First-principles data

We ran HSE06@PBE on cristobalite-like boron phosphate and found that its theoretical direct gap Eg,dir is 9.627 eV.
When GaAl2P3 [P3m1, No. 156] is calculated with r2SCAN+D3(BJ), the theoretical direct gap Eg,dir is 2.605 eV.
When NaYS2 (sodium yttrium sulfide) [R-3m, No. 166] is calculated with PBEsol, the theoretical direct gap Eg,dir is 2.973 eV.
When ordered Sc0.5In0.5N [R3m, No. 160] is calculated with LDA, the theoretical direct gap Eg,dir is 1.368 eV.
We ran LAK on KI [Fm-3m] and found that its theoretical direct gap Eg,dir is 4.515 eV. As measured, it has a band gap of 6.2 eV (B1 (NaCl-type)).
We ran PBE0 on ZnTe (zinc telluride) [F-43m, No. 216] (-0.5% (001) biaxial strain) and found that its theoretical direct gap Eg,dir is 2.910 eV. In the lab, unstrained ZnTe (cubic, F-43m) shows a band gap of 2.25 eV (300 K).
When 2H-zinc sulphide (under biaxial strain of +3% in the (0001) plane, other dimensions fixed) is calculated with r2SCAN+D3(BJ), the theoretical direct gap Eg,dir is 2.623 eV. As measured, unstrained ZnS (2H, P63mc) has a band gap of 3.91 eV (2 K, gap at Gamma).
We ran r2SCANh on CaCrO4 [I41/amd] and found that its theoretical direct gap Eg,dir is 3.235 eV.
When hexagonal sodium phosphide [P6_3/mmc, No. 194] is calculated with GW (G0W0@PBE), the theoretical direct gap Eg,dir is 1.012 eV.
We ran PBE+D3 on fluorite calcium fluoride and found that its theoretical direct gap Eg,dir is 7.425 eV. When it is measured, the smallest direct gap is 12.1 eV (far-UV reflectance).
When zincblende aluminum antimonide (+1.5% (001) biaxial strain) is calculated with PBE0, the theoretical direct gap Eg,dir is 2.819 eV. Measurements on unstrained AlSb (F-43m) find a smallest direct gap of 2.15 eV.
When HfSnS4 [I-4, No. 82] is calculated with r2SCAN+rVV10, the theoretical direct gap Eg,dir is 2.056 eV.
When zincblende boron phosphide [F-43m, No. 216] (uniaxial strain ∥ [111]: -3%, transverse dimensions constant) is calculated with GW (G0W0@PBE), the theoretical direct gap Eg,dir is 3.999 eV. In the lab, BP (F-43m) shows a smallest direct gap of 4.25 eV (film, photo- and electroreflectance).
We ran PBE on ordered In0.5Ga0.5N [R3m, No. 160] (+1.5% [0001] uniaxial strain) and found that its theoretical direct gap Eg,dir is 0.174 eV. As measured, In0.5Ga0.5N (alloy, wurtzite, P63mc) has a band gap of 1.75 eV (film, 295 K, optical absorption).
We ran LDA on c-boron nitride (-2% (111) biaxial strain) and found that its theoretical direct gap Eg,dir is 8.440 eV. Measurements on BN (hexagonal (h-BN), P63/mmc) find a smallest direct gap of 6.4 eV (film, 300 K, photocurrent spectroscopy).
When In3P2N [I-4m2, No. 119] is calculated with HSE06, the theoretical direct gap Eg,dir is 0.337 eV.